Simulation summary

When Al3AsPSb (space group No. 8) is calculated with DFT-PBEsol, the formation energy is -0.3 eV per atom.
When PbTe (space group Cmcm) is calculated with rev-vdW-DF2, the electron effective mass is 0.19 electron masses. Experiment gives PbTe (halite, Fm-3m) an electron mass of 0.21 m_e (density-of-states).
When GeSi4Sn5 (space group No. 160) ((11-20) in-plane biaxial strain of -2%) is calculated with DFT-PBEsol, the density of states within about 0.2 eV of the Fermi level is 0.173 states/eV per atom, the energy relative to the unstrained cell is 6.537 meV/atom and the mean in-plane stress, positive in tension is -2.088 GPa.
We ran MS2 on a 2D slab of Hf2SSe3 (remark: doubtful: it includes the strain energy of another functional's geometry) and found that its formation energy is -1.4 eV per atom.
When Fe2SbTe (space group No. 187) (under uniaxial strain of -0.8% in the [0001] direction) is calculated with PET-OMat-S (machine-learned potential), the volume is 18 Å³ per atom.
We ran DFT (LDA) on Ge3Si2Sn3 (space group No. 156) (at 1.5 gigapascals) and found that its theoretical band gap is 0.0 eV.
When CuLaO2 (space group No. 166) (at the lattice parameters of YCuO2) is calculated with DFT-PBE, the mean distance to the nearest neighbour is 1.903 Å and the mean distance from the La site to its 6 nearest neighbours is 2.325 Å.
When A15 GeTa3 is calculated with rev-vdW-DF2, the density of states within about 0.2 eV of the Fermi level is 1.103 states/eV per atom.
We ran RPBE on ZrWC2 (space group R-3m) (remark: doubtful: it includes the strain energy of another functional's geometry) and found that its formation energy is -0.5 eV per atom.
We ran DFT-PBE on ThCr2Si2-type BaCo2As2 (space group I4/mmm) and found that its density is 6.753 g/cm³, its mean distance to the nearest neighbour is 2.549 Å, its lattice constant a is 3.971 Å, its lattice constant c is 12.63 Å and its mean distance from the Co site to its 4 nearest neighbours is 2.334 Å. Measurements on BaCo2As2 (I4/mmm) find a = 3.957, c = 12.67 Å (ThCr2Si2-type body-centred tetragonal, diffraction).
We ran SCAN on Ti3O5 (space group C2/m) (remark: doubtful) and found that its density of states within about 0.4 eV of the Fermi level is 0.387 states/eV per atom.
When Al3As2P (space group No. 44) (under uniaxial strain of -1% in the [100] direction) is calculated with revPBE, the energy relative to the unstrained cell is 0.815 meV/atom and the uniaxial stress, positive in tension is -1.119 GPa.
When S3TeZn4 (space group No. 8) (at 2 gigapascals) is calculated with DFT-PBE, the lattice constant a is 14.61 Å, the lattice constant b is 3.944 Å, the lattice constant c is 6.803 Å, the density is 4.643 g/cm³, the mean distance to the nearest neighbour is 2.378 Å and the shortest distance from S to its first shell of neighbours is 2.332 Å.
We ran PBEsol0 on BaHf2O6Sr (space group No. 121) ((110) in-plane biaxial strain of -2%) and found that its theoretical band gap is 6.0 eV.
We ran PBE+D3(BJ) on MoSeTe (space group No. 187) (remark: doubtful) and found that its electron effective mass is 0.48 electron masses.
We ran Stillinger-Weber (force field) on Cd4SeTe7Zn4 (space group No. 156) and found that its volume is 30 Å³ per atom.
We ran DFT (r2SCAN) on Mo7RuN8 (space group P-3m1) and found that its theoretical band gap is 0.0 eV.
When Cd4Pb3Sr4Te3 (space group No. 8) ((001) in-plane biaxial strain of -4.5%) is calculated with DFT-PBE, the density of states within about 0.4 eV of the Fermi level is 0.323 states/eV per atom, the energy relative to the unstrained cell is 18.11 meV/atom and the mean in-plane stress, positive in tension is -1.914 GPa.
We ran DFT-PBE on C6Ta5Ti (space group No. 12) (remark: doubtful: it includes the strain energy of another functional's geometry) and found that its formation energy is -0.7 eV per atom.
When NdPbSn2 (space group No. 123) is calculated with PET-OMat-S (machine-learned potential), the lowest optical phonon at the zone centre (negative if imaginary) is 57.83 cm⁻¹.
We ran DFT (r2SCAN) on AuBr6Cs2P (space group No. 123) and found that its formation energy is -1.1 eV per atom.
We ran DFT-PBEsol on Co2Pt3Si10 (space group No. 139) ((001) in-plane biaxial strain of +1.2%) and found that its volume is 15 Å³ per atom.
When NbCu (space group R-3m) is calculated with LDA (VWN), the density of states within about 0.2 eV of the Fermi level is 0.855 states/eV per atom and the mean Fermi velocity is 5.343 10⁵ m/s.
We ran DFT-PBE on AlGa2In3P6 (space group No. 156) and found that its volume is 24 Å³ per atom.
We ran DFT (LDA) on MgCdIn4Te8 (space group F-43m) and found that its volume is 32 Å³ per atom.
When LaO3Y (space group No. 164) ((0001) in-plane biaxial strain of +3%) is calculated with DFT-PBEsol, the energy relative to the unstrained cell is 18.91 meV/atom and the mean in-plane stress, positive in tension is 6.742 GPa.
When ErNbMo4 (space group F-43m) (-1% uniaxial strain along [110]) is calculated with DFT-PBEsol, the theoretical band gap is 0.0 eV.
We ran DFT (r2SCAN) on Zr2N (space group P42/mnm) and found that its formation energy is -1.4 eV per atom.
When BiGe2S8Sb3 (space group No. 8) is calculated with HSE06@PBE (remark: doubtful: the step to a band edge, which was taken from another method's bands, may not hold here), the theoretical band gap is 0.2 eV.
We ran DFT (r2SCAN) on a sheet of SiP (-2% biaxial strain in its plane) and found that its theoretical band gap is 2.2 eV.
We ran PBE0@PBE on HfSiO4 (space group Cmmm) and found that its theoretical band gap is 4.5 eV. In the lab, HfSiO4 (amorphous) shows a band gap of 6.0 eV.
When Pb2W (space group No. 180) is calculated with PET-OMAD-S (machine-learned potential), the shear modulus (Hill average) is 39.00 GPa, the Young's modulus (Hill average) is 104.8 GPa, the elastic constant C11 is 153.3 GPa, the elastic constant C12 is 72.89 GPa, the elastic constant C13 is 91.69 GPa and the elastic constant C33 is 194.2 GPa.